At the PBE level, rhombohedral GdAgS2 in R3m shows an average volume per atom of 27.0 Å3/atom. In experiments on GdAgS2 (P21), the volume is 22.65 Å³/atom (diffraction).
At the PBE+D3(BJ) level, a sheet of trigonal LaGaTe3 in P3m1 (1 ML) shows a ⟨d_NN⟩ of 2.815 Å, a vertical distance between the top and bottom atoms of 7.467 Å and an a-axis length of 4.396 Å.
At the PBE level, the (100) face of MnP-type nickel germanide (5.3 Å slab) shows a specific surface energy of 1.69 J m-2.
According to PBE, the (010) face of orthorhombic cadmium diphosphide (8.2 Å slab) has an electron affinity χ of 4.14 eV.
At the PBEsol level, the (010) face of orthorhombic PdNiGe2 in Pmc2_1 (18.0 Å slab) shows a work function φ of 4.34 eV.
At the PET-MAD-S 1.6 (machine-learned potential) level, the (001) surface of Nb in Im-3m (21.5 Å film) shows a specific surface energy of 2.51 J m-2. As measured, Nb (Im-3m) has a mean surface energy of 2.1 J/m² (high temperature, near melting point).
According to rev-vdW-DF2, the (110) face of GaSb (gallium antimonide) (4.4 Å slab) has an E_vac − E_VBM of 4.94 eV. Experiment gives the (110) surface of GaSb (F-43m) an ionisation energy of 4.76 eV (single crystal, (110) face, photoelectric threshold).
At the PBE+D3(BJ) level, P_{Te} (site 1 of 2) in trigonal Mo2SSeTe2 in P3m1 (1 of 8 replaced) shows a ΔE_sub of 0.25 eV.
According to PBEsol, In substituting for Ti in TiRuO4 in Cmmm (1 in 4) (remark: doubtful: the cells may be in different spin or electronic states, so their differences needn't come from the stated change) has a DOS spin polarization near E_F of -4.29 %.
According to PBE, monoclinic Na2LaLuS4 in C2/m has an average volume per atom of 24.0 Å3/atom.
At the PBE+D3(BJ) level, a sheet of 3R-molybdenum diselenide (3 ML) (remark: doubtful) shows an E_vac − E_VBM of 4.99 eV.
At the LAK level, HfZrTi2Ge4Si4 in C2 (remark: doubtful: it includes the strain energy of another functional's geometry) shows a formation enthalpy of -0.30 eV per atom.
According to PBEsol, V_{In}^{0} (site 2 of 4) in monoclinic In2GaAsSb2 in Pm (relative to the pure elements, supercell of 24 atoms) (remark: doubtful: it includes the strain energy of another functional's geometry) has an E_f of 2.57 eV.
According to PBE, Al_{Ge} (next to 1 Ge and 3 Si) in hexagonal ordered Ge0.75Si0.25 in P6_3mc (biaxial ε_∥ = -1.6% on (0001), 16.7% Al) (remark: doubtful) has a total magnetization of the cell of 0.221 μ_B and a highest spin moment of any atom of 0.117 μ_B.
According to GLLB-SC, orthorhombic PbSe (lead selenide) in Cmcm has a theoretical minimum direct band gap of 1.617 eV. Measurements on PbSe (rocksalt, Fm-3m) find a smallest direct gap of 0.29 eV (300 K).
At the HSE06@PBE level, the (010) surface of HfZrO4 in Pc (5.2 Å film) shows a theoretical bandgap energy of 5.82 eV.
According to PBE, the (11-20) surface of AlB2-type VB2 in P6/mmm (4.5 Å film) has a specific surface energy of 3.31 J m-2.
At the r2SCAN+D3(BJ) level, a sheet of WMoS2Se2 in Pm (1 layer) shows an average electron effective mass of 0.42 m_0.
According to PBE, monoclinic Pt5Pd2NiSi8 in Pm has an a-axis length of 5.994 Å, a unit cell dimension b of 3.570 Å, a unit-cell edge length c of 11.16 Å and a β (conventional cell) of 90.02 deg.
According to PBE, the (11-20) surface of AlBNP in P3m1 (9.5 Å film) has an E_vac − E_VBM of 5.04 eV.
According to HSE06, a (0001) film of Sb (antimony) (≈15 Å thick, Sb → As substitution at the outermost Sb sites) has a theoretical bandgap energy of 0.00 eV.
At the PBEsol level, a sheet of HfSnSe2S2 shows a ⟨d_NN⟩ of 2.586 Å, a vertical distance between the top and bottom atoms of 3.258 Å, an a-axis length of 7.326 Å, a unit cell dimension b of 7.431 Å, a mean separation ⟨d⟩ between selenium and its 3 closest neighbors of 2.684 Å and a mean separation ⟨d⟩ between sulfur and its 3 closest neighbors of 2.569 Å.
At the PW91 level, the (11-20) face of delafossite CuRhO2 in R-3m (9.2 Å slab) (remark: doubtful: it includes the strain energy of another functional's geometry) shows a specific surface energy of 1.40 J m-2.
According to PET-MAD-S 1.6 (machine-learned potential), a sheet of Al4Ta3NbTe16 has a mixing enthalpy ΔH_mix with respect to AlNbTe4 and AlTaTe4 in the same 2D structure of -13.78 meV per atom.